DFT (PBEsol) predicts that Cu2Au2Ag [C2/c] has an average DOS within approximately ±0.4 eV of the Fermi level of 0.276 states/eV per atom, an isotropic shear modulus μ (Hill approximation) of 30.15 GPa, an isotropic Young's modulus in the Voigt–Reuss–Hill (VRH) scheme of 85.05 GPa, a maximum zone-centre vibrational frequency of the computational cell of 212.5 cm-1, an alloy formation enthalpy from the Immm parent compounds Au4Ag and Cu4Ag of -22.66 meV atom⁻¹ and a Poisson's ratio from the Hill-averaged bulk and shear moduli of 0.410.
DFT (r2SCAN) gives orthorhombic TiHfSi [Fmmm, No. 69] a formation energy per atom of -0.72 eV/atom.
DFT (PBEsol) predicts that hexagonal CdSe (-1% biaxial strain in the (10-10) plane) has a strain energy of 1.310 meV atom⁻¹ and a mean biaxial stress (tension positive) of -0.681 GPa.
DFT (r2SCAN) gives tetragonal ordered Sn0.5Si0.5O2 [I-4, No. 82] (-2.4% uniaxial strain along [100]) a theoretical Eg^dir of 4.180 eV.
PET-MAD-S 1.6 (machine-learned potential) gives tetragonal ZrGeO4 [I4_1/amd, No. 141] (+0.5% biaxial strain in the (001) plane) an average lattice thermal conductivity at room temperature of 15.96 W/m-K, an in-plane (⊥ c) lattice thermal conductivity at room temperature of 14.30 W/m-K, a c-axis lattice thermal conductivity at room temperature of 19.27 W/m-K and a directionally averaged lattice thermal conductivity at room temperature without isotope scattering of 16.28 W/m-K.
hybrid DFT (HSE06) predicts that TiCr2 [Fd-3m] (+1.5% biaxial strain in the (001) plane) has a theoretical band-gap energy of 0.00 eV.
hybrid DFT (HSE06) predicts that ZrAgIn2 [P4/mmm] (remark: doubtful: it includes the strain energy of another functional's geometry) has a formation energy per atom of -0.31 eV/atom.
r²SCAN+rVV10+SOC gives tetragonal Ti3C2N [I4/mmm, No. 139] an average DOS within approximately ±0.2 eV of the Fermi level of 0.248 states/eV per atom.
r²SCAN+rVV10 gives tetragonal BiCr2AgBr8 [I422, No. 97] (remark: not the ground state) an atomic volume of 27.4 Å^3/atom.
DFT (r2SCAN) predicts that hexagonal ZnBaGe [P6_3/mmc, No. 194] has a cell parameter a of 4.424 angstrom, a lattice parameter c of 9.781 angstrom, a density ρ of 5.516 g/cm³, a mean NN distance of 2.881 angstrom, a shortest Zn–neighbor distance in the first coordination shell of 2.554 angstrom and a maximum distance from Zn to its first-shell neighbors of 2.554 angstrom. As measured, it has a = 4.457, c = 9.655 Å (diffraction).
DFT-LDA predicts that rhombohedral LaBaNO [R3m, No. 160] has a mh* (harmonic average over directions) of 1.085 mₑ.
r²SCAN+rVV10 predicts that orthorhombic SnHf2 [Cmmm, No. 65] (+2% biaxial strain in the (100) plane, other dimensions held) has a theoretical band-gap energy of 0.00 eV.
DFT (PBEsol) predicts that triclinic ordered Zn0.5Cd0.5N6 [P1, No. 1] (remark: without LO-TO splitting) has a highest Γ-point phonon frequency of 2212 cm-1.
DFT (PBEsol) gives orthorhombic ZnCuAuAg [Pmmm, No. 47] a Poisson's ratio from the Hill-averaged bulk and shear moduli of 0.386, a longitudinal wave speed cL in a polycrystal of 3.924 km/s, a shear sound speed (polycrystalline) of 1.692 km/s and a Debye temperature from elastic wave velocities of 232.7 K.
DFT (r2SCAN) predicts that rhombohedral ThSrF6 [R-3, No. 148] has a CBM effective mass of 0.67 mₑ.
MACE-MPA-0 (machine-learned potential) predicts that ZrTa2SiC2 [P63mc] has a K0 of 233 GPa.
optB86b-vdW gives La2NiZnC [P4/mmm] an atomic volume of 20.8 Å^3/atom.
DFT-LDA predicts that tetragonal Ir2ZrCa [P4/mmm, No. 123] (remark: doubtful) has an average DOS within approximately ±0.2 eV of the Fermi level of 0.397 states/eV per atom and a mean Fermi speed of 5.051 10⁵ m/s.
MACE-MPA-0 (machine-learned potential) predicts that orthorhombic TaLi3Se2Te2 [Cmm2, No. 35] has an atomic volume of 33.8 Å^3/atom.
HSE06+D3(BJ) predicts that trigonal GeP [P-3m1, No. 164] has a theoretical band-gap energy of 0.00 eV. Experiment gives GeP (C2/m) a band gap of 0.9 eV.
DFT (PBEsol) predicts that tetragonal Rh2CaMgGe2 [P4mm, No. 99] has an average DOS within approximately ±0.2 eV of the Fermi level of 0.456 states/eV per atom, an isotropic shear modulus μ (Hill approximation) of 40.04 GPa, an isotropic Young's modulus in the Voigt–Reuss–Hill (VRH) scheme of 102.9 GPa, a c11 of 155.7 GPa, a c12 of 68.53 GPa and a c13 of 52.07 GPa.
PET-OMAD-S (machine-learned potential) predicts that cubic SnIrHfLi [F-43m, No. 216] has an atomic volume of 16.4 Å^3/atom.
mTASK predicts that orthorhombic Cd2ZnO3 [Cmc2_1, No. 36] has a theoretical band-gap energy of 1.21 eV.
DFT (r2SCAN) predicts that orthorhombic AgLi3Pd4Zr4 [Imm2, No. 44] has an average DOS within approximately ±0.4 eV of the Fermi level of 0.540 states/eV per atom and a maximum zone-centre vibrational frequency of the computational cell of 471.2 cm-1.
DFT (r2SCAN) predicts that monoclinic Ni2PtCoAl8 [C2/m, No. 12] has a density ρ of 5.994 g/cm³, a mean NN distance of 2.486 angstrom, a cell parameter a of 7.939 angstrom, a lattice constant b of 7.938 angstrom, a lattice parameter c of 5.526 angstrom and a conventional unit cell angle β of 110.9 degrees.
LAK gives trigonal AlGa3N3Sb [P3m1, No. 156] a formation energy per atom of -0.39 eV/atom.
vdW-DF-C09 gives rhombohedral RhZnF6 [R-3, No. 148] a net spin moment of 0.12 μB/atom.
rVV10 gives MgSn2GeO4 [I4mm] a formation energy per atom of -1.61 eV/atom.
rigid-ion Morse (force field) predicts that rhombohedral MnCaSi2O6 [R-3, No. 148] has an atomic volume of 12.2 Å^3/atom. In experiments on MnCaSi2O6 (C2/c), the volume is 11.48 Å³/atom (diffraction).
DFT-LDA gives Zr6AlC [R-3] (on the lattice of Zr6AlO) an average DOS within approximately ±0.2 eV of the Fermi level of 0.959 states/eV per atom.
DFT-LDA predicts that monoclinic AlScCs2Te4 [C2, No. 5] (+2% biaxial strain in the (001) plane) has an atomic volume of 39.6 Å^3/atom.
DFT (r2SCAN) predicts that monoclinic HgLi2SiS3Se [Cm, No. 8] (remark: without LO-TO splitting) has a highest Γ-point phonon frequency of 522 cm-1.